Computed values

Mn2YSi2 (I4/mmm), (105)-oriented surface
functional: DFT (r2SCAN)
work function: 3.62 eV

HfZrO$_4$ (P2$_1$, monoclinic), (102)-oriented surface
functional: r2SCAN+rVV10
surface energy σ: 1.77 J/m^2

Nb$_4$SiC$_3$ (P6$_3$/mmc, hexagonal), (10-10)-oriented surface
functional: RPBE
DFT-RPBE adsorption energy E$_{ads}$ of H: -0.29 eV

HfRe$_2$ (P6$_3$/mmc, hexagonal), (11-23)-oriented surface
functional: DFT (r2SCAN)
surface energy σ: 3.24 J/m^2

Nb$_3$B$_4$ (Immm, orthorhombic), (110)-oriented surface
functional: DFT (r2SCAN)
surface energy σ: 2.92 J/m^2

GdPd$_2$Si$_2$ (I4/mmm, tetragonal), (112)-oriented surface
functional: DFT (r2SCAN)
work function: 4.28 eV

CoAl$_2$ (Fd-3m, cubic)
functional: DFT (r2SCAN)
shear modulus: 83 GPa
Young modulus: 209 GPa

Pd$_3$CuZn$_4$ (P4/mmm, tetragonal), neutral zinc vacancy (V$_{Zn}$), Zn-rich
functional: DFT (r2SCAN)
formation energy: 1.31 eV

Na$_4$Ti$_5$O$_{12}$ (P-3, trigonal)
functional: hybrid DFT (HSE06)
calculated energy band gap: 4.24 eV

TlAuO$_2$ (R-3m, rhombohedral), (02-21)-oriented surface
functional: DFT (r2SCAN)
work function: 5.69 eV

Zr2SeS2 (C2/m), (131) surface
functional: DFT (r2SCAN)
surface energy σ: 0.56 J/m^2

NiZn$_3$ (I4/mmm, tetragonal)
functional: DFT (r2SCAN)
bulk modulus: 134 GPa

KBiCu$_2$S$_3$ (P-1, triclinic), neutral bismuth vacancy (V$_{Bi}$)
functional: r2SCAN+rVV10
ΔM$_{tot}$ per vacancy: 1.04 μ_B

Nb$_2$CBi$_2$ (R-3m, rhombohedral)
functional: DFT (r2SCAN)
net magnetization: 0.00 μB/atom

sulphotsumoite (Bi$_3$Te$_2$S)
functional: r2SCAN+rVV10
shear modulus: 19 GPa
Young modulus: 47 GPa

Pd$_2$Te$_3$ (R-3m, rhombohedral), (0001)-oriented surface
functional: the study of adsorption in BEEF-vdW (on RPBE's structures)
BEEF-vdW error estimate for E$_{ads}$(H): 0.24 eV
BEEF-vdW error estimate for E$_{ads}$(S): 0.15 eV
BEEF-vdW ensemble standard deviation of E$_{ads}$(H) − E$_{ads}$(S): 0.19 eV

MgCd$_3$S$_4$ (Pmn2$_1$, orthorhombic), (210)-oriented surface
functional: r2SCAN+rVV10
surface energy σ: 0.58 J/m^2

Tb$_2$Ni$_2$Zn (Immm, orthorhombic)
functional: DFT-PBEsol
mass density: 9.40 g cm⁻³
N(E$_F$): 0.62 per eV per atom

Eu$_{11}$Zn$_6$Sb$_{12}$ (C2/m, monoclinic), (201)-oriented surface
functional: r2SCAN+rVV10
surface energy σ: 0.69 J/m^2

Ga3Tc(NO2)4(NO3)16 (I-4), (100) surface
functional: r2SCAN+rVV10
remark: perhaps lowered by a distortion
surface energy σ: 0.22 J/m^2

Ca$_3$SiO$_4$Cl$_2$ (P2$_1$/c, monoclinic), (10-2)-oriented surface
functional: DFT (r2SCAN)
surface energy σ: 0.65 J/m^2

Al$_2$SbAs (P-4m2, tetragonal)
functional: HSE06 with spin-orbit coupling where it matters, averaged at 300 K, over all directions
direction-averaged hole mass from HSE06: 0.39 mₑ

Bi4CdSe7 (P-3m1)
functional: HSE06+D3
net magnetization: 0.00 μB/atom

LaGaOS$_2$ (Pbcm, orthorhombic)
functional: hybrid DFT (HSE06)
calculated minimum direct band gap: 3.06 eV
experimental value: band gap = 3.0 eV (diffuse reflectance)

Pr$_2$Pt$_3$Ga$_5$ (Ibam, orthorhombic)
functional: DFT (r2SCAN)
formation enthalpy: -1.00 eV per atom

FeCo$_5$Ga$_4$ (P4/mmm, tetragonal)
functional: DFT (r2SCAN)
largest atomic magnetic moment: 3.09 μ_B
μ$_{0M}$: 0.51 T
magnitude of the spin polarization at the Fermi level: 5 %
lowest energy among non-FM spin configurations, referenced to FM: 118 meV per magnetic atom

KTl$_2$CuO$_2$ (Pnnm, orthorhombic), metal: Li, role: anode
functional: r2SCAN+rVV10
average voltage vs. Li down to 0.05 V: 0.71 V
Li storage capacity down to 0.05 V: 625 mAh/g
volume change on Li uptake down to 0.05 V: 148 %

InGeSe$_3$ (P-31m, trigonal)
functional: hybrid DFT (HSE06)
calculated minimum direct band gap: 1.84 eV
calculated E$_g$^SOC: 1.38 eV

CuNiMnO4 (P4122), (211) surface
functional: r2SCAN+U
remark: may be polar
surface energy σ: 1.37 J/m^2

alpha-Y$_2$TiO$_5$
functional: DFT (r2SCAN)
ε$_∞$ (r2SCAN): 4.13

LaGaTe2 (Cmcm), neutral Ga vacancy
functional: r2SCAN+rVV10
ΔM$_{tot}$ per vacancy: 0.00 μ_B

Tl$_2$BaSe$_2$ (R-3m, rhombohedral)
functional: r2SCAN+rVV10
bulk modulus: 28 GPa